First-principles data

When Mg2HgZn2Te5 (space group R3m) is calculated with DFT-PBEsol (remark: doubtful), the orientationally averaged electronic relative permittivity εr,∞ is 8.514 and the directionally averaged long-wavelength refractive index is 2.918.
When Ta2WMoN4 (space group Pmm2) is calculated with DFT-PBEsol, the lowest zone-center optical phonon frequency (negative if imaginary) is 75.68 cm-1.
We ran DFT-HSE06 on TiPtIn (space group P6_3/mmc, #194) and found that its formation enthalpy is -0.7 eV/atom.
When monoclinic NiTi (+2% [100] uniaxial strain, lateral dimensions fixed) is calculated with DFT-PBEsol, the lowest zone-center optical phonon frequency (negative if imaginary) is 152.4 cm-1.
We ran DFT-PBEsol on Li4OCl2 (space group I4/mmm, #139) and found that its static k value is 17.
We ran DFT-PBEsol on chalcopyrite ZnGeN2 (-0.5% isotropic strain within the (001) plane) and found that its lowest zone-center optical phonon frequency (negative if imaginary) is 165.4 cm-1.
When LaCoZn (space group P-6m2, #187) is calculated with DFT-PBEsol (remark: doubtful: the cell is unstable against strain in DFT), the second-order elastic constant C11 is 98.38 GPa, the second-order elastic constant C12 is 119.5 GPa, the second-order elastic constant C13 is 59.23 GPa, the second-order elastic constant C33 is 93.56 GPa and the second-order elastic constant C44 is 24.02 GPa.
When KScTe2 (space group P63/mmc) is calculated with MACE-MPA-0 (machine-learned potential), the lowest zone-center optical phonon frequency (negative if imaginary) is 27.39 cm-1.
When Zr4AgAl3 (space group Pmmm, #47) is calculated with DFT-r2SCAN, the average DOS within approximately ±0.2 eV of the Fermi level is 0.760 states/eV per atom.
When Mg2CdTeSe2 (space group P21) is calculated with WC, the formation enthalpy is -0.9 eV/atom.
When CaRhNi (space group Imma) is calculated with DFT-HSE06, the average DOS within approximately ±0.2 eV of the Fermi level is 0.497 states/eV per atom.
When MgSiN2 (space group P3m1, #156) (constrained to the MgGeN2 lattice) is calculated with DFT-HSE06, the calculated band-gap energy is 2.3 eV. When unstrained MgSiN2 (wurtzite-type superstructure, orthorhombic, Pna21) is measured, the band gap is 5.6 eV (powder, X-ray absorption and emission spectroscopy).
When ordered Sn0.375Ge0.625 (space group R3m, #160) is calculated with DFT-r2SCAN, the average DOS within approximately ±0.2 eV of the Fermi level is 0.091 states/eV per atom.
When ordered Ta1.5Nb0.5Co (space group Fmm2, #42) is calculated with DFT-r2SCAN, the average DOS within approximately ±0.2 eV of the Fermi level is 0.834 states/eV per atom.
We ran DFT-HSE06 on Sr2Zn (space group I4/mmm) and found that its volume is 39 Å3/atom.
When Zn2ScNO2 (space group Cmc2_1, #36) (constrained to the Zn2GaNO2 lattice) is calculated with r2SCAN+rVV10, the calculated minimum direct band gap is 3.025 eV.
We ran TM on CuZn3Te4 (space group P-43m) and found that its average DOS within approximately ±0.2 eV of the Fermi level is 0.511 states/eV per atom.
When NbNiCuIn (space group F-43m) is calculated with DFT-r2SCAN (remark: without LO-TO splitting), the highest-frequency Γ mode without LO–TO splitting is 188 cm-1.
We ran DFT-PBEsol on Ba2Cu2HfSe3S2 (space group C2/m, #12) and found that its formation enthalpy is -1.4 eV/atom.
When Ni2Te (space group P6_3/mmc, #194) is calculated with SOGGA, the average DOS within approximately ±0.2 eV of the Fermi level is 0.822 states/eV per atom.
When ordered Ga0.2Al0.8As (space group I-4m2, #119) is calculated with SCAN (remark: doubtful), the effective mass of electrons is 0.32 m₀.
We ran DFT-PBEsol on CaScSe2 (space group P4/mmm) (on the lattice of CaYSe2) and found that its average DOS within approximately ±0.2 eV of the Fermi level is 0.457 states/eV per atom and its average Fermi velocity is 5.175 10⁵ m/s.
When HfTiInAl (space group P4mm) is calculated with DFT-HSE06, the volume is 19 Å3/atom.
We ran DFT-HSE06 on ordered Cd0.25Zn0.75Se (space group P-43m, #215) (constrained to the MgZn3Se4 lattice) and found that its calculated band-gap energy is 2.2 eV. When Cd0.25Zn0.75Se (alloy, F-43m) is measured, the band gap is 2.46 eV (film, 15 K, photoluminescence).